Simulation summary

Task: estimate the MS0 result for ordered LaP2O4Br0.5Cl0.5 (I4/mmm, #139) (remark: doubtful: it includes the strain energy of another functional's geometry).
Answer: E_form -1.53 eV atom⁻¹

Task: estimate the DFT-PBEsol result for pseudocubic Si3P4 (P-43m, #215).
Answer: E_form -0.13 eV atom⁻¹

Q: What does PET-OMAD-S (machine-learned potential) give for Pb3Ge6C (R3m, #160)?
A: The E_form is 0.38 eV atom⁻¹.

Q: What does PBE+U give for Ca3EuBi16 (Imm2)?
A: The E_form is -0.28 eV atom⁻¹.

Q: What does PBEsol+D3(BJ) give for Na2SnCl4I2 (I4/mmm, #139)?
A: The E_form is -1.29 eV atom⁻¹.

Q: What does DFT-PBEsol give for Co6SnTeSe (I4mm, #107) (spin-polarized, FM)?
A: The E_form is -0.03 eV atom⁻¹.

Q: What does MS2 give for NiAs-type ZrTe (P63/mmc) (remark: doubtful: it includes the strain energy of another functional's geometry)?
A: The E_form is -0.98 eV atom⁻¹.

Task: estimate the DFT-r2SCAN result for NaCuSe (P6_3/mmc, #194).
Answer: E_form -0.74 eV atom⁻¹

Task: estimate the DFT-r2SCAN result for Cr4HfSe8 (P-3m1, #164) (remark: doubtful: it includes the strain energy of another functional's geometry).
Answer: E_form -0.90 eV atom⁻¹

Q: What does DFT-r2SCAN give for W3In (P4/mmm, #123)?
A: The E_form is 0.46 eV atom⁻¹.

Task: estimate the DFT-r2SCAN result for MnNi2Al (P4/mmm).
Answer: E_form -0.49 eV atom⁻¹
As measured, MnNi2Al (alloy, Pm-3m) has a formation enthalpy of -128 kJ/mol (high-temperature direct reaction calorimetry).

Task: estimate the PET-OMAD-S (machine-learned potential) result for YAgSe2 (C2/m, #12).
Answer: E_form -1.21 eV atom⁻¹

Task: estimate the LAK result for Sb2O5 (Cmmm) (remark: doubtful: it includes the strain energy of another functional's geometry).
Answer: E_form -1.52 eV atom⁻¹
Experiment gives Sb2O5 (C2/c) a formation enthalpy of -971.9 kJ/mol (298 K, Barin thermochemical tables).

Q: What does DFT-PBEsol give for Hf4Mn (Ibam)?
A: The E_form is 0.02 eV atom⁻¹.

Task: estimate the DFT-r2SCAN result for TaTi3C2Ge2 (Pmm2).
Answer: E_form -0.40 eV atom⁻¹

Task: estimate the vdW-DF2 result for Pt2NiIrAl6 (P3m1, #156) (remark: doubtful: it includes the strain energy of another functional's geometry).
Answer: E_form -0.83 eV atom⁻¹

Q: What does DFT-r2SCAN give for sodium manganese dioxide (P2/c, #13) (remark: doubtful: it includes the strain energy of another functional's geometry)?
A: The E_form is -2.12 eV atom⁻¹.

Task: estimate the DFT-HSE06 result for Ti2TaW6 (C2/m).
Answer: E_form -0.04 eV atom⁻¹

Task: estimate the DFT (LDA) result for RuCuZn2 (P4/mmm, #123) (remark: doubtful: it includes the strain energy of another functional's geometry).
Answer: E_form -0.15 eV atom⁻¹

Q: What does SCAN give for Ba2P2O5 (P4/mmm) (remark: doubtful: it includes the strain energy of another functional's geometry)?
A: The E_form is -2.04 eV atom⁻¹.

Q: What does DFT (LDA) give for Zr4PdPt3Ge4 (Pm, #6) (remark: doubtful: it includes the strain energy of another functional's geometry)?
A: The E_form is -1.04 eV atom⁻¹.

Task: estimate the DFT-PBEsol result for TaGa2O4 (Imma, #74).
Answer: E_form -1.76 eV atom⁻¹

Task: estimate the DFT-r2SCAN result for RuAsTe (P2_1, #4).
Answer: E_form -0.40 eV atom⁻¹

Q: What does DFT-HSE06 give for PtSiS (Pca2_1, #29)?
A: The E_form is -0.86 eV atom⁻¹.